Al₆N₅P [P3m1] by PET-MAD-S 1.6 (machine-learned potential) (remark: without LO-TO splitting) -> highest optical phonon frequency at Γ 829 1/cm
Ti₄CN₃ [Cmmm] by DFT (PBE) -> atomic volume 9.7 Å^3/atom
TiWC [P3m1] by DFT (PBE) -> ΔH_f -0.50 eV per atom
IrCo2NiAl4 [Pmmm], -1.5% biaxial strain in the (001) plane by DFT (PBEsol) -> lattice parameter along the a axis 2.848 Å, cell parameter along the b axis 5.662 Å, unit cell dimension c 5.925 Å, ρ 8.285 g/cm^3, average nearest-neighbor distance 2.466 Å, minimum first-shell coordination distance d_min of Co 2.436 Å
WO2Se [P4/mmm], on the lattice of WO2S by DFT (PBE) -> average nearest-neighbor distance 2.028 Å, avg. NN distance at the Se site (2 neighbors) 2.384 Å
Mg₂ZnO₃ (magnesium zinc oxide) [P3̄m1] by rigid-ion Morse (force field) -> atomic volume 9.4 Å^3/atom
Mg₂CdPAs [P3m1], -1.2% biaxial strain in the (0001) plane by DFT (PBE) -> strain energy 2.711 meV/atom, avg. in-plane stress (+ = tension) -1.626 GPa
Ba₄Zr₃VO₁₂ (barium zirconium vanadium oxide) [P4/mmm] by PBE+U -> largest atomic spin magnetic moment 1.000 Bohr magnetons
Bi₂TiAlO₆ (bismuth titanium aluminum oxide) [P4/mmm] by PET-OMat-S (machine-learned potential) (remark: without LO-TO splitting) -> highest optical phonon frequency at Γ 645 1/cm
intermetallic Na₃Hg [Fm3̄m], at 1.5 GPa by DFT (PBEsol) -> electronic density of states near the Fermi level (within about 0.2 eV) 0.402 states/eV per atom, mean Fermi speed 8.172 10⁵ m/s
TlBiMo₂O₆ (thallium bismuth molybdenum oxide) [Pmm2] by DFT (r2SCAN) -> electronic density of states near the Fermi level (within about 0.2 eV) 0.256 states/eV per atom
Zr₂O₃S [Pmm2], -1% biaxial strain in the (001) plane by DFT (PBE) -> electron band mass 0.66 m_0
MnSnTi₂O₆ (manganese tin titanium oxide) [R3] by PET-OMat-S (machine-learned potential) -> compression modulus 116 GPa
Zr₆AlSb (zirconium aluminum antimonide) [C2/m], -1% biaxial strain in the (001) plane by DFT (PBEsol) -> atomic volume 21.0 Å^3/atom
Hf2Zr5N7 [C2/m], C2/m order with 48% unlike pairs by DFT (r2SCAN) -> electronic density of states near the Fermi level (within about 0.4 eV) 0.311 states/eV per atom, relative energy taking the C2/m atomic ordering with 38% unlike-species pairs as zero 1.432 meV/atom
Zn₂SiGeN₄ [Pc], +1% biaxial strain in the (001) plane by HSE06@PBE -> theoretical band-gap energy 4.04 eV
Pb₂CGe [Cm] by PET-MAD-S 1.6 (machine-learned potential) -> polycrystalline shear modulus in the Voigt-Reuss-Hill approximation 27.53 GPa, polycrystalline Young's modulus (Hill) 71.27 GPa, Hill-averaged Poisson ratio 0.294, longitudinal sound speed in the polycrystalline material 3.363 km s⁻¹, isotropic aggregate V_S 1.816 km s⁻¹, Debye characteristic temperature from elastic data 206.9 K
InGaSe₂ (indium gallium selenide) [R3m] by HSE06@PBE -> theoretical band-gap energy 0.97 eV
magnesium hydride [Imma], started as Imma by DFT (PBEsol) -> total energy with respect to the rutile-type structure 129.2 meV/atom
Ba₂SrTi₃O₉ (barium strontium titanium oxide) [Cmmm], +1% biaxial strain in the (001) plane by DFT (PBEsol) -> lattice parameter along the a axis 5.638 Å, cell parameter along the b axis 16.89 Å, unit cell dimension c 3.918 Å, ρ 5.786 g/cm^3, average nearest-neighbor distance 2.136 Å, minimum first-shell coordination distance d_min of Sr 2.763 Å
Sc₄AlN₅ (scandium aluminum nitride) [C2/m] by r2SCAN+D3(BJ)-ATM -> theoretical direct band gap 1.707 eV
hafnium orthosilicate [F4̄3m] by MACE-MPA-0+D3(BJ) (machine-learned potential) -> atomic volume 23.3 Å^3/atom; vs expt.: HfSiO4 (I41/amd): volume 10.73 Å³/atom (diffraction)
SrAl₂SnO₆ (strontium aluminum tin oxide) [I4̄2m] by DFT (r2SCAN) -> softest optical mode frequency at q = 0 (negative if unstable) -223.2 1/cm
nickel [Fm3̄m] by DFT (PBE) -> net spin moment 0.65 Bohr magnetons per atom; vs expt.: saturation moment per atom 0.6 μB (bulk)